MgHf2Pt2 in Immm | DFT-r2SCAN | density of states within about 0.2 eV of the Fermi level 0.584 states/eV per atom | Drude plasma energy (mean over directions) 4.355 eV | resistivity times mean free path, ρλ (mean over directions) 15.03 10⁻¹⁶ Ω m²
BaSrMgAs2 in Cmc21 | DFT-PBEsol | bulk modulus 40 GPa
MgZn3S2Te2 in R3m, on the lattice of CdZn3S2Te2 | SCAN0 | theoretical smallest direct gap 2.288 eV
Fe2AlSi2 in P-3m1 | DFT-r2SCAN | density of states within about 0.2 eV of the Fermi level 0.855 states/eV per atom
AlInO2Cl2 in Pmm2 | rVV10 | bulk modulus 43 GPa
Be4SO3 in Amm2 | r2SCAN+D3(BJ) | static dielectric constant 8.8
K3SbS2Se2 in Fmm2 | PET-OMAD-S+D3(BJ) (machine-learned potential) | bulk modulus 18 GPa
CsMg2GaSe4 in I-42m | DFT-PBEsol | electron effective mass 0.16 electron masses
rutile vanadium(IV) oxide, +1.5% biaxial strain in the (110) plane, other dimensions held | DFT-HSE06 (remark: doubtful) | theoretical band gap 0.23 eV; vs experimental value: unstrained VO2 (monoclinic M): band gap 0.7 eV (approximate, insulating low-temperature phase)
Cd3ZnSeTe3 in Cm | DFT-r2SCAN | hole mass (harmonic mean over directions) 0.228 m_e | shear modulus (Hill average) 16.43 GPa | Young's modulus (Hill average) 43.88 GPa | Poisson's ratio (Hill average) 0.335 | longitudinal speed of sound in a polycrystal 3.430 km/s
AgCu3Al2 in P3m1 | EAM (force field) (remark: without LO-TO splitting) | highest zone-center phonon 277 cm⁻¹
Li2CdSnS3Se in Cm | GW (G₀W₀@HSE06) | theoretical band gap 3.44 eV
HfSnSe2Te2 in P-3m1 | rev-vdW-DF2 | elastic constant C33 34.05 GPa | elastic constant C44 10.26 GPa | Poisson's ratio (Hill average) 0.261
CsH2As in C2 | DFT-r2SCAN | theoretical smallest direct gap 2.103 eV
InFeBr6 in P-1 | r2SCANh | magnetic moment 0.00 μB per atom
CsH2I in Pmmn | DFT-PBEsol | volume 29.7 Å³ per atom
half-Heusler ScPtSb, -2% biaxial strain in the (110) plane | DFT-r2SCAN | volume 20.9 Å³ per atom
magnesium gallium selenide (MgGa2Se4) in I-42m, on the lattice of MgAl2Se4 | DFT-PBEsol | theoretical band gap 1.14 eV; vs experimental value: unstrained MgGa2Se4 (defect chalcopyrite-like, tetragonal, I-4): band gap 2.96 eV (powder, 300 K, UV-Vis-NIR diffuse reflectance)
Sr4Sc4In3Ga in I4mm | DFT-HSE06 | volume 31.7 Å³ per atom
In2SnPb in I-4m2 | DFT-r2SCAN | density of states within about 0.2 eV of the Fermi level 0.523 states/eV per atom
lutetium orthoaluminate (LuAlO3) in R-3c, on the lattice of LaAlO3 | DFT-PBEsol | lowest optical phonon at the zone centre (negative if imaginary) -134.1 cm⁻¹ | mean electronic relative permittivity 4.283 | long-wavelength refractive index (mean over directions) 2.070 | birefringence (extraordinary less ordinary index) -0.034; vs experimental value: unstrained LuAlO3 (Pnma): refractive index 1.94 (298 K, Ce-activated)
La2Co4Sb3As in Amm2 | MACE-MPA-0 (machine-learned potential) | lowest optical phonon at the zone centre (negative if imaginary) 40.28 cm⁻¹
InGaAlN3 in P3m1 | PET-OMat-S (machine-learned potential) | formation energy -0.55 eV per atom
SrRhSb in P63/mmc | PET-OMAD-S (machine-learned potential) | shear modulus (Hill average) 20.96 GPa | Young's modulus (Hill average) 56.76 GPa | elastic constant C11 135.8 GPa | elastic constant C12 106.5 GPa | elastic constant C13 36.32 GPa | elastic constant C33 57.94 GPa